First-principles data

Fe<sub>2</sub>As in P4/nmm, #129, ferromagnetic order | SCAN | computed band gap: 0.00 eV [expt.: Fe2As (P4/nmm): band gap = 0 eV (metallic, no gap)]
Mo3WS5Se3 in P3m1 | HSE06@PBE | computed band gap: 1.05 eV
YInGa4Al2N8 in Pm, -2.4% uniaxial strain along [100] | DFT-LDA | computed band gap: 1.59 eV
ordered W<sub>0.5</sub>Mo<sub>0.5</sub>O<sub>3</sub> in P4mm, #99, +2% isotropic strain within the (001) plane | DFT-LDA | computed band gap: 0.00 eV